Computed values

IrPt7Si8 [Pm] was studied in MACE-MPA-0 (machine-learned potential), where its G_VRH equals 71.95 GPa, its aggregate Young's modulus Y (VRH) equals 192.7 GPa, its Poisson's ratio (Voigt–Reuss–Hill average) equals 0.339, its aggregate compressional wave velocity VP equals 4.908 km s⁻¹, its speed of sound (shear waves, polycrystal) equals 2.424 km s⁻¹ and its Debye temperature (elastic) equals 327.7 K.

α-quartz germanium(IV) oxide was studied in SevenNet-0 (machine-learned potential), where its G_VRH equals 25.76 GPa, its aggregate Young's modulus Y (VRH) equals 62.05 GPa, its elastic constant C11 equals 55.60 GPa, its elastic constant C12 equals 15.99 GPa, its elastic constant C13 equals 22.11 GPa and its elastic constant C33 equals 95.04 GPa. In experiments on it, the C11 is 68.1 GPa (single crystal, Brillouin scattering), the C12 is 25.1 GPa (single crystal, Brillouin scattering), the C13 is 32 GPa (single crystal, Brillouin scattering) and the C33 is 118 GPa (single crystal, Brillouin scattering). In experiments on GeO2 (amorphous), the Young's modulus is 43 GPa. In experiments on GeO2 (amorphous, vitreous), the shear modulus is 18.1 GPa (298 K).

ordered GaTe0.25Se0.25S0.5 [P3m1] was studied in rVV10, where its G_VRH equals 17.65 GPa, its aggregate Young's modulus Y (VRH) equals 44.62 GPa, its elastic constant C11 equals 85.43 GPa, its elastic constant C12 equals 23.82 GPa and its elastic constant C13 equals 13.37 GPa.

Within PET-MAD-S 1.6 (machine-learned potential), ordered Ga0.75Al0.25P0.75Sb0.25 [Pmm2] is found to have a G_VRH of 42.96 GPa, an aggregate Young's modulus Y (VRH) of 107.0 GPa, a Poisson's ratio (Voigt–Reuss–Hill average) of 0.246, a HV (empirical estimate) of 6.487 GPa, an aggregate compressional wave velocity VP of 5.507 km s⁻¹ and a speed of sound (shear waves, polycrystal) of 3.197 km s⁻¹.

HgScF4 [R-3m] was studied in SevenNet-0 (machine-learned potential), where its G_VRH equals 11.39 GPa, its aggregate Young's modulus Y (VRH) equals 32.46 GPa, its elastic constant C11 equals 91.91 GPa, its elastic constant C12 equals 78.16 GPa, its elastic constant C13 equals 53.93 GPa and its elastic constant C33 equals 97.54 GPa.

Within PET-MAD-S 1.6 (machine-learned potential), W2CSi [P-6m2] is found to have a G_VRH of 146.9 GPa, an aggregate Young's modulus Y (VRH) of 374.7 GPa, an elastic constant C11 of 430.6 GPa, an elastic constant C12 of 154.8 GPa, an elastic constant C13 of 224.3 GPa and an elastic constant C33 of 444.3 GPa.

B2SbAs [P-4m2] was studied in DFT (LDA), where its G_VRH equals 103.0 GPa, its aggregate Young's modulus Y (VRH) equals 239.6 GPa, its elastic constant C11 equals 266.9 GPa, its elastic constant C12 equals 21.20 GPa and its elastic constant C13 equals 64.55 GPa.

Within SevenNet-l3i5 (machine-learned potential), wurtzite SiGe [P63mc] is found to have a G_VRH of 38.52 GPa, an aggregate Young's modulus Y (VRH) of 98.06 GPa, an elastic constant C11 of 127.4 GPa, an elastic constant C12 of 49.91 GPa, an elastic constant C13 of 39.59 GPa and an elastic constant C33 of 135.0 GPa.

Within MACE-MPA-0+D3(BJ) (machine-learned potential), ordered GaSe0.625S0.375 [P3m1] is found to have a G_VRH of 21.92 GPa, an aggregate Young's modulus Y (VRH) of 55.26 GPa, an elastic constant C11 of 100.8 GPa, an elastic constant C12 of 31.42 GPa, an elastic constant C13 of 12.97 GPa and an elastic constant C33 of 52.91 GPa.

Pb3Hf2SnO9 [P3m1] was studied in MACE-MPA-0 (machine-learned potential), where its G_VRH equals 64.75 GPa, its aggregate Young's modulus Y (VRH) equals 166.7 GPa, its elastic constant C11 equals 240.0 GPa, its elastic constant C12 equals 93.92 GPa, its elastic constant C13 equals 76.59 GPa and its elastic constant C33 equals 205.7 GPa.

Pb2CdS3 [P-3m1] was studied in PET-MAD-S 1.6 (machine-learned potential), where its G_VRH equals 26.12 GPa, its aggregate Young's modulus Y (VRH) equals 68.76 GPa, its elastic constant C11 equals 89.99 GPa, its elastic constant C12 equals 47.38 GPa, its elastic constant C13 equals 47.99 GPa and its elastic constant C33 equals 95.32 GPa.

Within rVV10, rock-salt boron nitride is found to have a G_VRH of 276.9 GPa, an aggregate Young's modulus Y (VRH) of 658.8 GPa, a relative energy E_rel (reference: R3m structure) of 1947 meV/atom and a Poisson's ratio (Voigt–Reuss–Hill average) of 0.190. As measured, BN (F-43m) has a Poisson's ratio of 0.12 (single crystal, dense-aggregate value from single-crystal elastic constants). As measured, BN (cubic, F-43m) has a shear modulus of 405 GPa (polycrystal, 298 K, binderless sintered, grain size 2-12 um). As measured, BN (α, P63/mmc) has a Young's modulus of 33.73 GPa (ceramic, 298 K, hot-pressed, perpendicular to pressing direction).

Within DFT-PBEsol, In2SiF6 [Fm-3m] is found to have a G_VRH of 4.02 GPa, an aggregate Young's modulus Y (VRH) of 11.42 GPa, an elastic constant C11 of 31.09 GPa, an elastic constant C12 of 19.99 GPa and an elastic constant C44 of 3.24 GPa.

Within PET-OMAD-S+D3(BJ) (machine-learned potential), ordered Cd0.25Zn0.75Se0.75Te0.25 [Pmm2] is found to have a G_VRH of 22.48 GPa and an aggregate Young's modulus Y (VRH) of 60.04 GPa.

In4P2AsN [R3m] was studied in SevenNet-l3i5 (machine-learned potential), where its G_VRH equals 27.53 GPa, its aggregate Young's modulus Y (VRH) equals 71.75 GPa, its elastic constant C11 equals 95.97 GPa, its elastic constant C12 equals 42.82 GPa, its elastic constant C13 equals 37.43 GPa and its elastic constant C33 equals 120.9 GPa.

Within MACE-MPA-0 (machine-learned potential), IrNi3Si4 [Pm] is found to have a G_VRH of 74.25 GPa and an aggregate Young's modulus Y (VRH) of 194.3 GPa.

InAl2As3 [I-4m2] was studied in PET-OMAD-S (machine-learned potential), where its G_VRH equals 30.33 GPa, its aggregate Young's modulus Y (VRH) equals 78.34 GPa, its elastic constant C11 equals 111.2 GPa, its elastic constant C12 equals 28.18 GPa, its elastic constant C13 equals 49.09 GPa and its elastic constant C33 equals 88.06 GPa.

YScGaN3 [P3m1] was studied in MACE-MPA-0 (machine-learned potential), where its G_VRH equals 77.56 GPa, its aggregate Young's modulus Y (VRH) equals 202.1 GPa, its elastic constant C11 equals 306.9 GPa, its elastic constant C12 equals 122.7 GPa, its elastic constant C13 equals 85.04 GPa and its elastic constant C33 equals 339.7 GPa.

ordered Hf0.5Zr0.5GeS4 [P2] was studied in MACE-MPA-0 (machine-learned potential), where its G_VRH equals 9.39 GPa, its aggregate Young's modulus Y (VRH) equals 24.15 GPa, its Poisson's ratio (Voigt–Reuss–Hill average) equals 0.285, its aggregate compressional wave velocity VP equals 3.077 km s⁻¹, its speed of sound (shear waves, polycrystal) equals 1.687 km s⁻¹ and its Debye temperature (elastic) equals 184.1 K.

Within SevenNet-l3i5 (machine-learned potential), HfTaW4 [F-43m] is found to have a G_VRH of 66.21 GPa, an aggregate Young's modulus Y (VRH) of 182.0 GPa, an elastic constant C11 of 314.1 GPa, an elastic constant C12 of 206.0 GPa, an elastic constant C44 of 75.79 GPa and a Poisson's ratio (Voigt–Reuss–Hill average) of 0.375.

Within MACE-MPA-0 (machine-learned potential), ordered MgSn0.5Ge0.5O3 [R3] is found to have a G_VRH of 96.74 GPa, an aggregate Young's modulus Y (VRH) of 244.8 GPa, an elastic constant C11 of 313.7 GPa, an elastic constant C12 of 116.5 GPa, an elastic constant C13 of 104.8 GPa and an elastic constant C33 of 286.5 GPa.

Within PET-OMat-S (machine-learned potential), Nb2TiTaO8 [Cm] is found to have a G_VRH of 51.87 GPa, an aggregate Young's modulus Y (VRH) of 140.5 GPa, a Poisson's ratio (Voigt–Reuss–Hill average) of 0.355, an aggregate compressional wave velocity VP of 6.467 km s⁻¹, a speed of sound (shear waves, polycrystal) of 3.068 km s⁻¹ and a Debye temperature (elastic) of 430.2 K.

Hg6S5Se [P3m1] was studied in PET-MAD-S 1.6 (machine-learned potential), where its G_VRH equals 13.11 GPa, its aggregate Young's modulus Y (VRH) equals 36.30 GPa, its elastic constant C11 equals 70.48 GPa, its elastic constant C12 equals 46.38 GPa, its elastic constant C13 equals 38.61 GPa and its elastic constant C33 equals 84.12 GPa.

ordered In0.5Ga0.5Te [P4/mmm] was studied in PET-OMAD-S (machine-learned potential), where its G_VRH equals 18.86 GPa, its aggregate Young's modulus Y (VRH) equals 50.23 GPa, its elastic constant C11 equals 74.12 GPa, its elastic constant C12 equals 39.81 GPa, its elastic constant C13 equals 34.50 GPa and its elastic constant C33 equals 81.16 GPa.